First-principles data

* Au2C3Se3 (P-1): PBEsol+D3(BJ) calculated Eg 0.0 eV
* Mg3SnSe4 (I-42m), (100) facet, film 9.2 angstroms in thickness: MS0 calculated Eg 0.0 eV
* Sc3GaO (Cmcm), (110) surface, 9.5 Å film: HISS calculated Eg 0.0 eV
* ullmannite-type IrSbSe, (001) facet, film 9.3 angstroms in thickness: GW (G₀W₀@r²SCAN) calculated Eg 0.8 eV
* Nb3Mo2Ru (Cmmm): HSE06 hybrid DFT calculated Eg 0.0 eV
* Zn3Hg5Se4Te4 (P1): r²SCANh calculated Eg 0.6 eV
* InAu3Sn3 (R-3), (10-11) facet, film 13.1 angstroms in thickness: HSE06 hybrid DFT calculated Eg 0.0 eV
* Ag2ZnF5 (Cmcm): r²SCAN+D3(BJ) calculated Eg 0.0 eV
* Nb3V3Fe2 (Fmmm): HSE06 hybrid DFT calculated Eg 0.0 eV
* MnFeAl (P4/nmm), (100) facet, film 5.6 angstroms in thickness: PBEsol+DMFT calculated Eg 0.0 eV
* NbPtAu (Cmcm), (001) facet, film 4.6 angstroms in thickness: DFT-LDA calculated Eg 0.0 eV
* Pt4Si (P4/nmm), (100) facet, film 5.9 angstroms in thickness: r²SCAN+D3(BJ) calculated Eg 0.0 eV
* MgCdZn2Te4 (Fmm2): MS2 calculated Eg 1.6 eV
* LaYBiTe (R3m): HSE06 hybrid DFT calculated Eg 0.0 eV
* CuGeO3 (P2_1/c), (010) facet, film 13.5 angstroms in thickness: HSE06 hybrid DFT (remark: doubtful: two programs disagree under PBEsol) calculated Eg 3.0 eV [measured: bulk CuGeO3 (Pmma): optical gap 3.5 eV (roughly, at an unstated temperature, from the absorption edge)]
* WRuCu2Al6 (Amm2): HSE06 hybrid DFT calculated Eg 0.0 eV
* WInO4 (P-3m1): r²SCANh calculated Eg 5.2 eV
* Ag2CdGeSeTe3 (Cm), (010) facet, film 4.4 angstroms in thickness: r2SCAN meta-GGA calculated Eg 1.5 eV
* Ag3ZnIn8 (Pm-3m), (111) facet, film 11.3 angstroms in thickness: r2SCAN meta-GGA calculated Eg 0.0 eV
* InSeF (C2/m): r²SCAN+D3(BJ) calculated Eg 1.4 eV
* Ni4Br5Cl3 (P1): r²SCAN+rVV10 calculated Eg 0.2 eV
* TaAl6 (I4/mmm), (001) surface, 14.3 Å film: HSE06 hybrid DFT calculated Eg 0.0 eV
* LiAgC2 (P-6m2), (11-20) facet, film 5.6 angstroms in thickness: HSE06 hybrid DFT calculated Eg 3.1 eV
* W4Se7S (Cm): OFR2 calculated Eg 1.0 eV
* Cs2SnBrClI2 (C2/m): HSE06 hybrid DFT calculated Eg 1.9 eV
* Zr2Ir6B (Fm-3m), (111) facet, film 4.6 angstroms in thickness: r²SCAN+SOC calculated Eg 0.0 eV
* Sc5SiSeS3 (Cm): HSE12s calculated Eg 0.0 eV
* MoPtNi2 (I-4m2), (100) facet, film 7.3 angstroms in thickness: HSE06 hybrid DFT calculated Eg 0.0 eV
* InGa4NAs4 (Cm), (010) facet, film 3.9 angstroms in thickness: HSE06 hybrid DFT calculated Eg 2.6 eV
* Cs3Rb2I5 (C2/m), (100) surface, 15.3 Å film: HISS calculated Eg 4.2 eV
* PdAu4Ag4 (I4/mmm), (001) facet, film 6.0 angstroms in thickness: optPBE-vdW calculated Eg 0.0 eV
* SrInN, (100)-cut slab, around 10 Å in thickness, indices relative to the ordered structure's axes: r2SCAN meta-GGA calculated Eg 0.0 eV